Simulation summary

* CdPbSSe [P3m1]: HSE06@PBE calculated bandgap energy 1.64 eV
* PtBi2 [P-3m1]: LAK formation energy -0.18 eV per atom
* CuAlO2 [Pna21], +3% biaxial strain in the (010) plane, other dimensions held: WC average electron effective mass 0.66 mₑ
* CaMn$_{3}$O$_{6}$Pt [#167]: PBE+U a 9.331 Å, unit cell dimension c 10.93 Å
* Al$_{2}$AsSb [#123], at 1 GPa: DFT-PBEsol electronic DOS in a window of about ±0.2 eV centered on the Fermi energy 0.511 states/eV per atom
* Ga$_{3}$InO$_{6}$ [#146]: GFN1-xTB (tight binding) volume 11.1 A^3/atom
* B3InP4 [P-4m2]: DFT-PBEsol Debye temperature Θ$_{D}$ from the average sound velocity 621.5 K
* InP (indium phosphide), +2% biaxial strain in the (001) plane: Vashishta (force field) (remark: without LO-TO splitting) highest optical phonon frequency at Γ 306 1/cm; vs measured: unstrained InP (zincblende, F-43m): highest zone-centre phonon = 308.2 cm⁻¹ (4.2 K, quoted from earlier work)